Computed values

Compound  Symmetry  Case  Functional  Remark  Result  expt.
Ta3P5  Cmcm  +1.5% biaxial strain in the (010) plane  r²SCAN  -  wavenumber of the lowest-lying optical phonon at the Brillouin zone centre (negative if imaginary) 29.46 cm-1  -
In5N2P2As  R3m  +1.6% biaxial strain in the (0001) plane  r²SCAN  -  (0001) out-of-plane strain -0.977 %  -
FePt2Ni  Cmmm  -  r2SCAN+rVV10  -  average volume per atom 13.4 Å3/atom  -
VRh  P2/m  +1% biaxial strain in the (001) plane  HSE06  -  average volume per atom 13.3 Å3/atom  unstrained VRh (P4/mmm): volume = 13.58 Å³/atom (diffraction)
Bi3ScS3Te3  Pm  -  PET-OMat-S+D3(BJ) (machine-learned potential)  -  E_f -0.69 eV per atom  -
LaSbO3  R3m  -  PBEsol  -  E_f -2.37 eV per atom  -
MgTiGa6  P4/mmm  -  AM05  doubtful: it includes the strain energy of another functional's geometry  E_f -0.23 eV per atom  -
LaNiCuSi2  I-4m2  -  PBEsol+DMFT  -  maximum PM-phase persistent d-shell moment 0.060 μB; maximum instantaneous local moment of a d shell 0.981 μB; quasiparticle mass enhancement 1/Z 1.112  -
Nb2MoRu9  P-3m1  -  PET-MAD-S 1.6 (machine-learned potential)  without LO-TO splitting  highest-frequency Γ mode without LO–TO splitting 226 cm-1  -
Sn2Pb3SeTe4  R3m  -  TASK  doubtful  hole conductivity effective mass (directional harmonic mean) 0.126 m0  -
zircon-type LuPO4  I4_1/amd  +1.5% uniaxial strain along [001]  PET-OMat-S (machine-learned potential)  -  average volume per atom 11.6 Å3/atom  unstrained LuPO4 (I41/amd): volume = 11.40 Å³/atom (diffraction)
body-centered cubic Ta  -  -0.5% biaxial strain in the (111) plane  PBEsol  -  mean density of states in a window of roughly ±0.2 eV centred on E_F 1.328 states/eV per atom; avg. Fermi velocity v_F 6.069 10⁵ m/s; direction-averaged Drude plasma frequency 9.141 eV; unscreened plasma energy in the basal plane 9.142 eV; intraband plasma frequency ω_p (E ∥ c) 9.140 eV; direction-averaged ρλ 4.107 10⁻¹⁶ Ω m²  unstrained Ta (Im-3m): plasma energy = 7.2 eV (295 K, Drude fit), plasma energy = 6.2 eV
HfSn2GeO8  Immm  -  PBEsol  -  average volume per atom 11.6 Å3/atom  -
Lu3HfPd4  Cm  +1.6% uniaxial strain along [001]  HSE06  -  average volume per atom 20.5 Å3/atom  -
Fe4Al3Ge  P4/mmm  -  PBEsol  -  E_f -0.32 eV per atom  -
TiRhGa  P6_3/mmc  -  PBEsol  -  K_0 184 GPa  -